optB88-vdW gives NbSb2 (C2/m) a density of states within about 0.2 eV of the Fermi energy of 0.147 states/eV per atom.

DFT (LDA) gives the Ti-Ag-Al compound TiAgAl2 (I-4m2) a density of states within about 0.2 eV of the Fermi energy of 0.765 states/eV per atom and a Fermi velocity averaged over the Fermi surface of 3.763 10⁵ m/s.

DFT-PBE gives RuMoN (I-4m2) a density of states within about 0.2 eV of the Fermi energy of 0.791 states/eV per atom.

DFT (r2SCAN) predicts that HfZrC2 (hafnium zirconium carbide) (I4_1/amd) has a density of states within about 0.2 eV of the Fermi energy of 0.121 states/eV per atom.

DFT-PBEsol gives HfNbSi (P3m1) a density of states within about 0.2 eV of the Fermi energy of 0.620 states/eV per atom, a Fermi velocity averaged over the Fermi surface of 4.456 10⁵ m/s, a G_VRH of 41.73 GPa, a VRH-averaged elastic modulus E of 113.5 GPa, an elastic stiffness coefficient c11 of 190.2 GPa and an elastic stiffness coefficient c12 of 84.79 GPa.

DFT (LDA) predicts that Li2CuAs (P63/mmc) has a density of states within about 0.2 eV of the Fermi energy of 0.084 states/eV per atom.

DFT-PBE gives ZrNbC (zirconium niobium carbide) (R3m) a density of states within about 0.2 eV of the Fermi energy of 0.685 states/eV per atom and a Fermi velocity averaged over the Fermi surface of 3.752 10⁵ m/s.

AM05 predicts that TaNbMoC2 (tantalum niobium molybdenum carbide) (R3m) has a density of states within about 0.2 eV of the Fermi energy of 0.510 states/eV per atom.

PBE+D3(BJ) predicts that SrCuP (strontium copper phosphide) (P6_3/mmc) (keeping the CaCuP lattice) (remark: doubtful) has a density of states within about 0.2 eV of the Fermi energy of 0.063 states/eV per atom.

DFT (r2SCAN) gives MoB (molybdenum boride) (P-6m2) (keeping the MoC lattice) a density of states within about 0.2 eV of the Fermi energy of 0.815 states/eV per atom and a Fermi velocity averaged over the Fermi surface of 4.629 10⁵ m/s.

DFT (r2SCAN) predicts that Cu has a density of states within about 0.2 eV of the Fermi energy of 0.285 states/eV per atom, a Fermi velocity averaged over the Fermi surface of 11.41 10⁵ m/s, a direction-averaged ω_p of 9.268 eV and a bulk resistivity × MFP, directional mean of 6.574 10⁻¹⁶ Ω m². As measured, it has a plasma energy of 8.7 eV (Drude fit with constant interband permittivity).

DFT (r2SCAN) gives hcp Y (+0.75% (11-20) biaxial strain) a density of states within about 0.2 eV of the Fermi energy of 1.895 states/eV per atom, a Fermi velocity averaged over the Fermi surface of 2.754 10⁵ m/s, an elastic strain energy of 0.966 meV per atom and a ⟨σ_∥⟩ (tension positive) of 0.606 GPa.

DFT (r2SCAN) predicts that H-phase Ti2CS has a density of states within about 0.2 eV of the Fermi energy of 0.258 states/eV per atom.

DFT-PBEsol predicts that Heusler TiPd2Sn has a density of states within about 0.2 eV of the Fermi energy of 0.623 states/eV per atom and a Fermi velocity averaged over the Fermi surface of 3.379 10⁵ m/s.

DFT-PBE gives alpha-Zr (P63/mmc) (+2.4% uniaxial strain along [11-20], other dimensions held) a density of states within about 0.2 eV of the Fermi energy of 1.022 states/eV per atom.

DFT-PBEsol predicts that hexagonal close-packed Li has a density of states within about 0.2 eV of the Fermi energy of 0.489 states/eV per atom, a Fermi velocity averaged over the Fermi surface of 7.598 10⁵ m/s, a G_VRH of 4.49 GPa, a VRH-averaged elastic modulus E of 12.14 GPa, an elastic stiffness coefficient c11 of 19.85 GPa and an elastic stiffness coefficient c12 of 15.15 GPa. Measurements on Li (bcc, Im-3m) find a Young's modulus of 11.7 GPa. Measurements on Li (phase not stated) find a shear modulus of 4.2 GPa (83 K, low reliability).

DFT-PBEsol predicts that L12 HfRh3 has a density of states within about 0.2 eV of the Fermi energy of 0.905 states/eV per atom, a Fermi velocity averaged over the Fermi surface of 4.248 10⁵ m/s, a G_VRH of 126.1 GPa, a VRH-averaged elastic modulus E of 323.7 GPa, an elastic stiffness coefficient c11 of 356.0 GPa and an elastic stiffness coefficient c12 of 195.1 GPa.

DFT-PBEsol predicts that the Pt-Al compound Pt2Al3 (P-3m1) (-3% (0001) biaxial strain) has a density of states within about 0.2 eV of the Fermi energy of 0.166 states/eV per atom, a direction-averaged ω_p of 5.471 eV, a bare in-plane plasma frequency ω_p,ab of 5.925 eV, a bulk resistivity × MFP, directional mean of 17.28 10⁻¹⁶ Ω m², an ab-plane ρ × λ of 14.72 10⁻¹⁶ Ω m² and a ρλ product along [001] of 26.55 10⁻¹⁶ Ω m².

DFT (LDA) gives A15 Mo3Ga (keeping the Mo3Al lattice) a density of states within about 0.2 eV of the Fermi energy of 0.451 states/eV per atom.

DFT-PBE gives hcp Hf (P63/mmc) a density of states within about 0.2 eV of the Fermi energy of 0.782 states/eV per atom and a Fermi velocity averaged over the Fermi surface of 4.058 10⁵ m/s.

DFT (r2SCAN) gives δ-AuSn a density of states within about 0.2 eV of the Fermi energy of 0.307 states/eV per atom and a Fermi velocity averaged over the Fermi surface of 11.86 10⁵ m/s.

DFT-PBE gives face-centered cubic Ti a density of states within about 0.2 eV of the Fermi energy of 1.728 states/eV per atom, a Fermi velocity averaged over the Fermi surface of 3.364 10⁵ m/s, a direction-averaged ω_p of 5.729 eV and a bulk resistivity × MFP, directional mean of 5.545 10⁻¹⁶ Ω m². In experiments on Ti (P63/mmc), the plasma energy is 2.52 eV (Drude fit by eye to infrared optical constants).

DFT-PBEsol gives L12 ZrIr3 (Pm-3m) (+3% biaxial strain in the (001) plane, other dimensions held) a density of states within about 0.2 eV of the Fermi energy of 0.733 states/eV per atom, a Fermi velocity averaged over the Fermi surface of 4.921 10⁵ m/s, a direction-averaged ω_p of 5.927 eV, a bare in-plane plasma frequency ω_p,ab of 5.827 eV, an unscreened plasma frequency along c of 6.123 eV and a bulk resistivity × MFP, directional mean of 8.023 10⁻¹⁶ Ω m².

LAK gives HgS (P3121) a density of states within about 0.2 eV of the Fermi energy of 0.228 states/eV per atom.

DFT-PBEsol gives the Lu-Pd-Sn compound LuPd2Sn (Fm-3m) a density of states within about 0.2 eV of the Fermi energy of 0.438 states/eV per atom, a Fermi velocity averaged over the Fermi surface of 5.716 10⁵ m/s, a G_VRH of 31.91 GPa, a VRH-averaged elastic modulus E of 88.65 GPa, an elastic stiffness coefficient c11 of 155.6 GPa and an elastic stiffness coefficient c12 of 121.8 GPa.

DFT-PBEsol predicts that MoGe (P-6m2) has a density of states within about 0.2 eV of the Fermi energy of 0.376 states/eV per atom, a Fermi velocity averaged over the Fermi surface of 4.213 10⁵ m/s, a G_VRH of 97.76 GPa, a VRH-averaged elastic modulus E of 251.5 GPa, an elastic stiffness coefficient c11 of 259.7 GPa and an elastic stiffness coefficient c12 of 117.3 GPa.

DFT-PBEsol predicts that ThCr2Si2-type YIr2Si2 has a density of states within about 0.2 eV of the Fermi energy of 0.341 states/eV per atom, a direction-averaged ω_p of 4.435 eV, a bare in-plane plasma frequency ω_p,ab of 3.821 eV, an unscreened plasma frequency along c of 5.459 eV, a bulk resistivity × MFP, directional mean of 16.09 10⁻¹⁶ Ω m² and an ab-plane ρ × λ of 20.43 10⁻¹⁶ Ω m².

DFT (r2SCAN) gives ZrTiHf2N4 (zirconium titanium hafnium nitride) (I-4m2) a density of states within about 0.2 eV of the Fermi energy of 0.346 states/eV per atom.

DFT (LDA) gives In2BP2As (I-4m2) a density of states within about 0.2 eV of the Fermi energy of 0.065 states/eV per atom, a G_VRH of 34.69 GPa, a VRH-averaged elastic modulus E of 91.69 GPa, an elastic stiffness coefficient c11 of 124.2 GPa, an elastic stiffness coefficient c12 of 56.36 GPa and an elastic stiffness coefficient c13 of 66.60 GPa.

DFT (r2SCAN) gives the W-Nb compound W5Nb3 (R32) a density of states within about 0.2 eV of the Fermi energy of 0.740 states/eV per atom, a G_VRH of 73.76 GPa, a VRH-averaged elastic modulus E of 201.9 GPa, an elastic stiffness coefficient c11 of 349.6 GPa, an elastic stiffness coefficient c12 of 193.6 GPa and an elastic stiffness coefficient c13 of 226.6 GPa.

RPBE predicts that WRuSi (F-43m) (remark: doubtful) has a density of states within about 0.2 eV of the Fermi energy of 0.074 states/eV per atom.

DFT-PBE predicts that the Ti-Cu-Al compound TiCuAl (I4mm) has a density of states within about 0.2 eV of the Fermi energy of 0.727 states/eV per atom and a Fermi velocity averaged over the Fermi surface of 2.972 10⁵ m/s.